Computed values

| compound | symmetry | system | functional | remark | result | lab value |
|---|---|---|---|---|---|---|
| HfZrSnSe₆ | - | two-dimensional structure, biaxial strain ε∥ = +4.5% | GGA-PBEsol | - | E_vac − E_VBM 6.09 eV | - |
| orthorhombic MgTiGeO₅ | Amm2 | +4.5% biaxial strain parallel to (100) | rigid-ion Morse (force field) | - | atomic volume 11.9 Å3/atom | - |
| rock-salt ZrC | Fm-3m | - | GGA-PBE | without LO-TO splitting | highest phonon wavenumber at q = 0 (without LO–TO splitting) 417 cm-1 | zone-centre TO phonon = 13 THz (zone-centre optical mode, TO and LO not distinguished) |
| LiI | Fm-3m | - | GGA-PBEsol | - | direction-averaged optical dielectric constant 4.343; polarization-averaged long-wavelength refractive index 2.084; double refraction (ne − no) 0.000 | electronic permittivity = 3.82 (square of refractive index, labelled sodium D line), refractive index = 1.95 (Eu-activated) |
| hexagonal Na₂AlBC₂ | P6̄m2 | at 2 GPa | GGA-PBEsol | without LO-TO splitting | highest phonon wavenumber at q = 0 (without LO–TO splitting) 973 cm-1 | - |
| Hf5Zr3Si8 | C2 | - | vdW-DF-cx | doubtful: it includes the strain energy of another functional's geometry | enthalpy of formation -0.92 eV per atom | - |
| tetragonal MgTi₁₁Si₈ | P4/m | - | WC | - | N(E) within ~0.4 eV of EF 0.749 states/eV per atom | - |
| monoclinic ScTaO₄ | P2₁/c | -2.4% biaxial strain parallel to (001) | GGA-PBE | - | unit-cell edge length a 7.272 Å; unit-cell parameter b 5.069 Å; c-axis length 7.722 Å; density 6.851 g/cc; ⟨dNN⟩ 1.947 Å; smallest first-neighbour distance of scandium 2.028 Å | - |
| rhombohedral CuTlF₄ | R3̄m | - | GGA-PBEsol | - | magnetic moment 0.07 μB per atom | - |
| hexagonal W₂MoC₃ | P6̄m2 | uniaxial strain ε = -1% along [112̄0] | GGA-PBEsol | - | N(E) within ~0.2 eV of EF 0.167 states/eV per atom | - |
| SnO | - | two-dimensional structure | PET-OMat-S (machine-learned potential) | without LO-TO splitting | highest phonon wavenumber at q = 0 (without LO–TO splitting) 468 cm-1 | - |
| rhombohedral Li₂BiNbO₆ | R3 | uniaxial strain ε = +1% along [0001] | GGA-PBEsol | - | unit-cell edge length a 5.206 Å; c-axis length 14.15 Å; density 6.177 g/cc; ⟨dNN⟩ 1.970 Å; smallest first-neighbour distance of oxygen 1.928 Å; longest O bond length in the first coordination shell 2.354 Å | - |
| La2ScNb | Pmm2 | - | vdW-DF-cx | - | atomic volume 25.9 Å3/atom | - |
| HfO2 | P42/nmc | +3% uniaxial strain along [001] | DFT-LDA | - | atomic volume 10.8 Å3/atom | unstrained HfO2 (P21/c): volume = 11.53 Å³/atom (diffraction) |
| monoclinic PtCoNi₂Si₄ | Pm | fixed PtPdNi₂Si₄ cell | r2SCAN meta-GGA | - | calculated bandgap 0.00 eV | - |
| rhombohedral LaFeO₃ | R3m | - | r2SCAN meta-GGA | - | magnetic moment 0.00 μB per atom | LaFeO3 (orthorhombic perovskite, Pnma): saturation moment per atom = 0.0088 μB (single crystal, in a saturating field, weak ferromagnetic moment of canted antiferromagnet, bulk) |
| tetragonal ZrCuSiAs | P4/nmm | +2% biaxial strain parallel to (001) | SCAN | - | N(E) within ~0.2 eV of EF 0.153 states/eV per atom | - |
| rhombohedral Ti₂CO | R3̄m | -2% biaxial strain parallel to (112̄0) | GGA-PBE | - | atomic volume 9.8 Å3/atom | - |
| trigonal GaAlB₂N₄ | P3m1 | - | HSE06@PBE | - | calculated direct band gap 4.230 eV | - |
| trigonal In₃Al₃N₄As₂ | P3m1 | +1.5% biaxial strain parallel to (0001) | r2SCAN meta-GGA | - | out-of-plane strain ε⊥ for the (0001) orientation -0.982 % | - |
| monoclinic TaNb₃N₄ | Pm | uniaxial strain ε = -0.5% along [010] | GGA-PBE | - | N(E) within ~0.2 eV of EF 0.297 states/eV per atom | - |
| 2H-CuAlO₂ | - | +1.2% biaxial strain parallel to (0001) | r2SCAN meta-GGA | - | lowest optical phonon frequency at Γ (imaginary shown as negative) 76.14 cm-1; direction-averaged optical dielectric constant 5.178 | unstrained CuAlO2 (R-3m): electronic permittivity = 3.6 (single crystal, along c, refractive index from interference fringes) |
| InGaPAs | I212121 | -1% uniaxial strain along [010] | SevenNet-0 (machine-learned potential) | - | strain energy 0.432 meV atom⁻¹; tension-positive uniaxial stress -0.551 GPa | - |
| MgMnSb2 | P4/nmm | - | GGA-PBEsol | - | N(E) within ~0.2 eV of EF 0.541 states/eV per atom; maximum site-projected spin moment 3.136 μB | - |